Computed values

Within DFT-PBEsol, rhombohedral barium bismuthate [R-3, no. 148] (-1.6% [0001] uniaxial strain) is found to have a volume per atom of 16.3 Å^3/atom. Experimentally, unstrained BaBiO3 (R-3) has a volume of 16.58 Å³/atom (diffraction).
SiC [I212121] (+1% biaxial strain in the (001) plane) was studied in DFT-r2SCAN (remark: without LO-TO splitting), where its top zone-centre optical mode equals 832 cm⁻¹. When unstrained SiC (3-layer polytype, F-43m) is measured, the highest zone-centre phonon is 795 cm⁻¹ (Raman).
Rb2CdGeSe4 [I-42m, no. 121] (in the unit cell of K2CdGeSe4) was studied in DFT-HSE06, where its theoretical lowest direct bandgap equals 2.995 eV.
delafossite ScCuO2 [R-3m] (-3.6% uniaxial strain along [0001]) was studied in sX-LDA, where its theoretical lowest direct bandgap equals 4.076 eV. When unstrained ScCuO2 (3-layer polytype, R-3m) is measured, the optical gap is 3.88 eV (powder, UV-vis absorption spectra).
Within r2SCANh, SnGe2N4 [Imma, no. 74] is found to have a theoretical electronic band gap of 1.90 eV.
Within DFT-PBEsol, MgHgSi2Sb4 [I-4, no. 82] (remark: doubtful: the gap is so narrow that the bands may be inverted) is found to have an electron band mass of 0.03 m_0.
Sr2H3Br [P-3m1, no. 164] (in the unit cell of Ba2H3Br) was studied in DFT-r2SCAN, where its low-frequency dielectric constant equals 29.1.
TiPtGe [P-6m2, no. 187] was studied in OFR2, where its heat of formation equals -0.77 eV/atom.